Computed values

GGA-PBE run on γ-CuI in F-43m, at 8 GPa finished: volume = 24 Å³ per atom [experiment: CuI (F-43m) at ambient pressure: volume 29.08 Å³/atom (diffraction)]
r2SCAN+rVV10 run on Ga3InSe3S in P3m1, +0.8% (0001) biaxial strain finished: calculated smallest direct gap = 0.954 eV
GGA-PBEsol run on Zn5STe4 in R3m, -1.2% (0001) biaxial strain finished: strain normal to the (0001) plane = 0.766 %
GGA-PBEsol run on Mo3NbTa in Cm, -2% strain applied along the [010] axis finished: longest distance from Ta to its first shell of neighbours = 3.227 Å, mean transverse strain = 0.574 %
GGA-PBEsol run on GaScO3 in R3m, on the lattice of GaAlO3 finished: lowest optical phonon at the zone centre (negative if imaginary) = 97.67 cm⁻¹, mean electronic relative permittivity = 4.641, long-wavelength refractive index (mean over directions) = 2.154, birefringence (extraordinary less ordinary index) = -0.057
SevenNet-0 (machine-learned potential) run on TaYSr2O6 in Amm2 finished: formation energy = -3.1 eV per atom
GGA-PBE run on InScN2 in R-3m finished: bulk modulus = 179 GPa
PBE+D3(BJ) run on SnGe3Si2N8 in Pm (remark: doubtful: it includes the strain energy of another functional's geometry) finished: formation energy = -0.3 eV per atom
GFN1-xTB (tight binding) run on Pt2ZrSe6 in P-3m1, -2.4% (0001) biaxial strain (remark: doubtful: it relaxed to a cell whose proportions differ from the given one's by over 8%) finished: volume = 20 Å³ per atom
PET-MAD-S 1.6 (machine-learned potential) run on Sc4YN5 in C2/m finished: formation energy = -2.1 eV per atom
PBE+D3(BJ) run on Sn2TiS6 in P-3m1, -1.2% (0001) biaxial strain (remark: doubtful) finished: hole mass (harmonic mean over directions) = 0.982 m_e
Stillinger-Weber (force field) run on MoSe2, sheet, +2.4% uniaxial strain in its plane, at right angles to a shortest lattice vector, other dimensions held finished: lowest optical phonon at the zone centre (negative if imaginary) = 166.2 cm⁻¹